Computed values

Q: What does r2SCAN+rVV10 give for rock-salt SnSb (Fm-3m) (remark: without LO-TO splitting)?
A: The highest phonon wavenumber at q = 0 (without LO–TO splitting) is 78 cm^-1.

Q: What does r²SCAN give for NbN (Fm-3m) (remark: without LO-TO splitting)?
A: The highest phonon wavenumber at q = 0 (without LO–TO splitting) is 354 cm^-1.

Q: What does GGA-PBE give for cubic InP (#216) (+2% biaxial strain in the (001) plane) (remark: without LO-TO splitting)?
A: The highest phonon wavenumber at q = 0 (without LO–TO splitting) is 277 cm^-1.
Experiment gives unstrained InP (zincblende, F-43m) a highest zone-centre phonon of 308.2 cm⁻¹ (4.2 K, quoted from earlier work).

Task: estimate the MACE-MPA-0 (machine-learned potential) result for Mn3TeO6 (R3) (remark: without LO-TO splitting).
Answer: highest phonon wavenumber at q = 0 (without LO–TO splitting) 620 cm^-1

Q: What does GGA-PBEsol give for CdIn2Se4 (P-42m) (-2.4% uniaxial strain along [100]) (remark: without LO-TO splitting)?
A: The highest phonon wavenumber at q = 0 (without LO–TO splitting) is 212 cm^-1.

Q: What does PET-OMAD-S (machine-learned potential) give for tetragonal Ru2MoNb (#123) (+0.75% biaxial strain in the (100) plane) (remark: without LO-TO splitting)?
A: The highest phonon wavenumber at q = 0 (without LO–TO splitting) is 209 cm^-1.

Task: estimate the rigid-ion Morse (force field) result for monoclinic GeZr2O6 (#5) (remark: doubtful: it relaxed to a cell whose proportions differ from the given one's by over 8%; without LO-TO splitting).
Answer: highest phonon wavenumber at q = 0 (without LO–TO splitting) 974 cm^-1

Task: estimate the PET-OMAD-S (machine-learned potential) result for Nb3Ag (P2/m) (remark: without LO-TO splitting).
Answer: highest phonon wavenumber at q = 0 (without LO–TO splitting) 201 cm^-1

Task: estimate the rigid-ion Morse (force field) result for tetragonal TiZr2SiO8 (#119) (remark: without LO-TO splitting).
Answer: highest phonon wavenumber at q = 0 (without LO–TO splitting) 1026 cm^-1

Q: What does PBE+D3(BJ) give for orthorhombic MoWSe4 (#51) (+2% biaxial strain in the (100) plane) (remark: without LO-TO splitting)?
A: The highest phonon wavenumber at q = 0 (without LO–TO splitting) is 332 cm^-1.

Q: What does WC give for PtOS (P4/nmm) (on the lattice of ZrOS) (remark: without LO-TO splitting)?
A: The highest phonon wavenumber at q = 0 (without LO–TO splitting) is 393 cm^-1.

Q: What does GGA-PBE give for lonsdaleite (C) (P63/mmc) (remark: without LO-TO splitting)?
A: The highest phonon wavenumber at q = 0 (without LO–TO splitting) is 1307 cm^-1.
In the lab, C (diamond, Fd-3m) shows a highest zone-centre phonon of 1331 cm⁻¹ (Raman).

Q: What does GGA-PBEsol give for cubic K2SiF6 (remark: without LO-TO splitting)?
A: The highest phonon wavenumber at q = 0 (without LO–TO splitting) is 724 cm^-1.
As measured, it has a highest zone-centre phonon of 722 cm⁻¹ (cubic, powder, infrared and INS).

Task: estimate the GGA-PBEsol result for trigonal Li2NaH3 (#164) (-1% uniaxial strain along [11-20]) (remark: without LO-TO splitting).
Answer: highest phonon wavenumber at q = 0 (without LO–TO splitting) 1007 cm^-1

Task: estimate the PBE+D4 result for tetragonal InBP2 (#115) (+2% biaxial strain in the (001) plane) (remark: without LO-TO splitting).
Answer: highest phonon wavenumber at q = 0 (without LO–TO splitting) 627 cm^-1

Task: estimate the GGA-PBEsol result for orthorhombic GaAl3Sb2As2 (#25) (remark: without LO-TO splitting).
Answer: highest phonon wavenumber at q = 0 (without LO–TO splitting) 356 cm^-1